rhombohedral Nb2SnO6 (R3, #146) was studied in DFT (PBEsol), where its density equals 5.453 g/cm³, its mean distance to the nearest neighbour equals 1.953 Å, its lattice constant a equals 10.50 Å, its lattice constant c equals 11.50 Å and its mean distance from the Sn site to its first shell of neighbours equals 2.651 Å.
Within DFT (PBEsol), Rh3O4 (Fd-3m) is found to have a density of 7.772 g/cm³, a mean distance to the nearest neighbour of 2.040 Å, a lattice constant a of 8.605 Å and a mean distance from the Rh site to its first shell of neighbours of 2.045 Å.
rhombohedral OsMgP2 (R3m, #160) was studied in DFT (PBE), where its density equals 5.478 g/cm³, its mean distance to the nearest neighbour equals 2.323 Å, its lattice constant a equals 3.845 Å, its lattice constant c equals 19.64 Å and its mean distance from the Os site to its 4 nearest neighbours equals 2.266 Å.
trigonal Hg2MgSeTe2 (P3m1, #156) was studied in DFT (PBE), where its density equals 6.211 g/cm³, its mean distance to the nearest neighbour equals 2.745 Å, its lattice constant a equals 4.595 Å, its lattice constant c equals 11.11 Å and its mean distance from the Hg site to its 4 nearest neighbours equals 2.827 Å.
Within DFT (PBE), Li6O2ClI (P4/mmm) is found to have a density of 2.997 g/cm³, a mean distance to the nearest neighbour of 2.150 Å, a lattice constant a of 4.023 Å, a lattice constant c of 8.079 Å and a mean distance from the Li site to its 2 nearest neighbours of 2.014 Å.
rhombohedral Ni2OS (R-3m, #166) was studied in DFT (PBE), where its density equals 6.157 g/cm³, its mean distance to the nearest neighbour equals 2.205 Å, its lattice constant a equals 3.151 Å, its lattice constant c equals 15.57 Å and its mean distance from the Ni site to its 6 nearest neighbours equals 2.236 Å.
monoclinic Ga2Al2PAs3 (Pm, #6) was studied in DFT (PBEsol), where its density equals 4.211 g/cm³, its mean distance to the nearest neighbour equals 2.410 Å, its lattice constant a equals 5.608 Å, its lattice constant b equals 3.971 Å, its lattice constant c equals 7.951 Å and its β of the conventional cell equals 90.03 °.
Within r2SCAN meta-GGA, Se (Pm-3m) is found to have a density of 5.899 g/cm³, a mean distance to the nearest neighbour of 2.812 Å, a lattice constant a of 2.812 Å and a mean distance from the Se site to its 6 nearest neighbours of 2.812 Å. Experimentally, Se (hexagonal chains, P3121) has a density of 4.81 g/cm³ (298 K).
cubic Zr3HfBa4O12 (Im-3m, #229) (under biaxial strain of -1% in the (001) plane) was studied in DFT-LDA, where its density equals 7.028 g/cm³, its mean distance to the nearest neighbour equals 2.228 Å, its shortest distance from O to its first shell of neighbours equals 2.044 Å, its longest distance from O to its first shell of neighbours equals 2.099 Å and its strain normal to the (001) plane equals 0.515 %.
Within DFT (PBEsol), tetragonal LaOF is found to have a density of 6.137 g/cm³, a mean distance to the nearest neighbour of 2.449 Å, a lattice constant a of 4.037 Å, a lattice constant c of 5.773 Å and a shortest distance from La to another atom of 2.373 Å. As measured, it has a = 4.091, c = 5.837 Å (tetragonal, powder, phase in 20% SrO/LaF3 catalyst, XRD). As measured, LaOF (CaF2 type, Fm-3m) has a density of 6 g/cm³ (X-ray density from lattice constants, X-ray diffraction).
Within PBE+D3(BJ), Sr2N (R-3m) is found to have a density of 3.656 g/cm³, a mean distance to the nearest neighbour of 2.596 Å, a lattice constant a of 3.814 Å, a lattice constant c of 20.47 Å and a mean distance from the Sr site to its 3 nearest neighbours of 2.596 Å. Experiment gives it a density of 3.547 g/cm³ (X-ray) and a = 3.857, c = 20.696 Å (anti-CdCl2 type, neutron powder diffraction).
Within DFT (PBEsol), tetragonal Ru2SnPb3O9 (P4/mmm, #123) is found to have a density of 9.511 g/cm³, a mean distance to the nearest neighbour of 2.133 Å, a lattice constant a of 3.983 Å, a lattice constant c of 11.96 Å and a mean distance from the Ru site to its 6 nearest neighbours of 1.978 Å.
hexagonal InHg (P-6m2, #187) was studied in DFT (PBE), where its density equals 9.645 g/cm³, its mean distance to the nearest neighbour equals 3.211 Å, its lattice constant a equals 3.568 Å, its lattice constant c equals 4.925 Å and its mean distance from the Hg site to its 12 nearest neighbours equals 3.389 Å.
TaWN2 (P-3m1) was studied in DFT (PBE), where its density equals 15.48 g/cm³, its mean distance to the nearest neighbour equals 2.210 Å, its lattice constant a equals 5.772 Å, its lattice constant c equals 5.841 Å and its mean distance from the W site to its 6 nearest neighbours equals 2.211 Å.
Within DFT (PBE), rhombohedral Pb7C3Ge4 (R3m, #160) is found to have a density of 7.787 g/cm³, a mean distance to the nearest neighbour of 2.522 Å, a lattice constant a of 4.203 Å, a lattice constant c of 74.31 Å and a mean distance from the Pb site to its first shell of neighbours of 2.608 Å.
rhombohedral YPr (R-3m, #166) was studied in DFT (PBE) (remark: not the ground state), where its density equals 5.830 g/cm³, its mean distance to the nearest neighbour equals 3.579 Å, its lattice constant a equals 3.579 Å, its lattice constant c equals 17.70 Å and its mean distance from the Pr site to its 12 nearest neighbours equals 3.591 Å.
auricupride (Cu3Au) was studied in DFT (PBEsol), where its density equals 12.62 g/cm³, its mean distance to the nearest neighbour equals 2.622 Å, its lattice constant a equals 3.709 Å and its mean distance from the Au site to its 12 nearest neighbours equals 2.622 Å. Measurements on Cu3Au (Pm-3m) find a = 3.75 Å (L1_2).
monoclinic MoNbSe2Te2 (P2/m, #10) was studied in DFT (PBE), where its density equals 6.367 g/cm³, its mean distance to the nearest neighbour equals 2.642 Å, its lattice constant a equals 6.009 Å, its lattice constant b equals 3.464 Å, its lattice constant c equals 7.720 Å and its β of the conventional cell equals 102.3 °.
Within DFT (PBEsol), monoclinic Al4Ir3 (C2/m, #12) is found to have a density of 9.692 g/cm³, a mean distance to the nearest neighbour of 2.511 Å, a lattice constant a of 11.89 Å, a lattice constant b of 4.054 Å, a lattice constant c of 5.034 Å and a β of the conventional cell of 104.9 °.
Within PBE+D3(BJ), hexagonal InS (P6_3/mmc, #194) (under an applied pressure of 1.5 GPa) is found to have a density of 4.684 g/cm³, a mean distance to the nearest neighbour of 2.709 Å and a shortest distance from In to another atom of 2.709 Å. In experiments on InS (orthorhombic, Pnnm) at ambient pressure, the density is 5.2 g/cm³ (298 K).
pyrochlore Hf2La2O7 (Fd-3m, #227) was studied in DFT (PBEsol), where its density equals 8.130 g/cm³, its mean distance to the nearest neighbour equals 2.142 Å, its lattice constant a equals 10.69 Å and its mean distance from the Hf site to its 6 nearest neighbours equals 2.077 Å. Measurements on it find a density of 7.84 g/cm³ (pyrochlore) and a = 10.792 Å (polycrystal, 295 K, synchrotron X-ray diffraction).
Within DFT (PBE), hexagonal SnS2 (P6_222, #180) is found to have a density of 2.724 g/cm³, a mean distance to the nearest neighbour of 2.436 Å, a lattice constant a of 7.056 Å, a lattice constant c of 7.755 Å and a mean distance from the S site to its 2 nearest neighbours of 2.436 Å. Measurements on SnS2 (berndtite, P-3m1) find a density of 4.5 g/cm³ (synthetic).
Within PBE+D3(BJ), trigonal Hf2S3Te (P3m1, #156) is found to have a density of 6.861 g/cm³, a mean distance to the nearest neighbour of 2.590 Å, a lattice constant a of 3.654 Å and a mean distance from the Hf site to its 6 nearest neighbours of 2.622 Å.
hexagonal InBr3 (P6_3/m, #176) was studied in r2SCAN meta-GGA, where its density equals 4.085 g/cm³, its mean distance to the nearest neighbour equals 2.733 Å, its lattice constant a equals 9.594 Å, its lattice constant c equals 3.616 Å and its mean distance from the In site to its 9 nearest neighbours equals 3.098 Å. In experiments on InBr3 (C2/m), the density is 4.75 g/cm³.
Within DFT (PBE), hexagonal AlTi4C3 (P6_3/mmc, #194) is found to have a density of 4.355 g/cm³, a mean distance to the nearest neighbour of 2.202 Å, a lattice constant a of 3.082 Å, a lattice constant c of 23.60 Å and a mean distance from the Ti site to its first shell of neighbours of 2.149 Å.
Within DFT (PBEsol), tetragonal InZnSc6C2 (P4/mmm, #123) is found to have a density of 4.365 g/cm³, a mean distance to the nearest neighbour of 2.425 Å, a lattice constant a of 4.479 Å, a lattice constant c of 8.987 Å and a mean distance from the Sc site to its 2 nearest neighbours of 2.242 Å.
rhombohedral Au3Pb2Sb3O8 (R32, #155) was studied in DFT (PBE), where its density equals 9.743 g/cm³, its mean distance to the nearest neighbour equals 2.277 Å, its lattice constant a equals 8.932 Å, its lattice constant c equals 11.09 Å and its mean distance from the Pb site to its 8 nearest neighbours equals 2.754 Å.
Ta2CrCN2 (P-6m2) was studied in DFT (PBEsol), where its density equals 12.54 g/cm³, its mean distance to the nearest neighbour equals 2.142 Å, its lattice constant a equals 2.893 Å, its lattice constant c equals 8.290 Å and its mean distance from the Cr site to its 6 nearest neighbours equals 2.081 Å.
Within DFT (PBE), YSc2N3 (P-3m1) is found to have a density of 4.891 g/cm³ and a mean distance to the nearest neighbour of 2.305 Å.
Within DFT (PBEsol), monoclinic FeAuO2 (C2/m, #12) is found to have a density of 10.04 g/cm³, a mean distance to the nearest neighbour of 1.995 Å, a lattice constant a of 5.284 Å, a lattice constant b of 2.902 Å, a lattice constant c of 6.404 Å and a β of the conventional cell of 106.5 °.
orthorhombic InAuAsCl (Pmn2_1, #31) was studied in PBE+D3(BJ), where its density equals 7.577 g/cm³, its mean distance to the nearest neighbour equals 2.506 Å, its lattice constant a equals 4.053 Å, its lattice constant b equals 9.166 Å, its lattice constant c equals 4.981 Å and its mean distance from the As site to its 4 nearest neighbours equals 2.647 Å.
cubic Hf3SnGe4 (P-43m, #215) was studied in DFT (PBEsol), where its density equals 6.961 g/cm³, its mean distance to the nearest neighbour equals 2.629 Å, its lattice constant a equals 6.085 Å and its mean distance from the Hf site to its 4 nearest neighbours equals 2.624 Å.